DFT results

Cs₃LuCl₆ (Fm-3m) by r²SCAN -> volume 39 Å³/atom
PaRu₂Ga (Fm-3m) by r²SCAN -> volume 17 Å³/atom
Fe2OF3 (C2/m) by r2SCAN+U -> volume 12 Å³/atom
KNaSi₂O₅ (P2₁) by r²SCAN -> volume 15 Å³/atom [expt.: KNaSi2O5 (P21/c): volume 14.52 Å³/atom (diffraction)]
SrAgSeF (P4/nmm) by r²SCAN -> volume 20 Å³/atom
Cs2CuGaCl6 (Fm-3m) by r2SCAN+rVV10 -> volume 24 Å³/atom
YPt₂Si₂ (P4/nmm) by r²SCAN -> volume 17 Å³/atom
Lu3Zn3Ge2TaO14 (P321) by HSE -> volume 12 Å³/atom
NaScV₃O₅ (P2/m) by r2SCAN+U -> volume 11 Å³/atom
Cu₂SnTe₃ (Imm2) by r²SCAN -> volume 29 Å³/atom
LiNi₂TeO₆ (Pc) by r²SCAN -> volume 10 Å³/atom
BaGeOS₂ (P2₁2₁2₁) by r2SCAN+rVV10 -> volume 24 Å³/atom
MoO₂Cl₂ (molybdenum(VI) dichloride dioxide) (P4/mbm) by GGA-PBE -> volume 27 Å³/atom
CdNi₂O₅ (P-1) by r2SCAN+U -> volume 11 Å³/atom
SrRuO₄ (I4₁/a) by r²SCAN -> volume 15 Å³/atom
brunogeierite (iron orthogermanate) by r2SCAN+rVV10 -> volume 10 Å³/atom [expt.: volume 10.63 Å³/atom (diffraction)]
LaRh₃B (Pm-3m) by GGA-PBE -> volume 16 Å³/atom [expt.: volume 15.27 Å³/atom (diffraction)]
LiAgCo₂O₄ (P6₃/mmc) by r2SCAN+U -> volume 9 Å³/atom
double perovskite La₂MgRhO₆ by GGA-PBE -> volume 13 Å³/atom [expt.: volume 12.37 Å³/atom (diffraction)]
MnFeSbO₆ (P312) by r2SCAN+U -> volume 10 Å³/atom
Li₅Pt₂ (R-3m) by r²SCAN -> volume 14 Å³/atom
Ac₂PdTe₄ (P4/mmm) by r2SCAN+rVV10 -> volume 35 Å³/atom
spinel-like LCO by r²SCAN -> volume 8 Å³/atom [expt.: LiCoO2 (R-3m): volume 8.04 Å³/atom (298 K, diffraction)]
HfFeIr2 (Fm-3m) by r²SCAN -> volume 16 Å³/atom
Fe₂O₃ (iron(III) oxide) (Cm) by PBE+U -> volume 12 Å³/atom [expt.: Fe2O3 (R-3c): volume 10.09 Å³/atom (diffraction)]
CsCl-type LuMg by GGA-PBE -> volume 26 Å³/atom [expt.: volume 25.89 Å³/atom (diffraction)]
ZrMn6Sn4Ge2 (P6/mmm) by r²SCAN -> volume 17 Å³/atom
Th₂BrCl₇ (Imm2) by r2SCAN+rVV10 -> volume 36 Å³/atom
LiAg₂VO₄ (C2/c) by r2SCAN+rVV10 -> volume 13 Å³/atom
CuCo3Ru4O12 (Im-3) by PBE+U -> volume 10 Å³/atom
CuNi₂O₄ (P2/m) by r²SCAN -> volume 10 Å³/atom
ZrPtSn (P6₃mc) by GGA-PBE -> volume 21 Å³/atom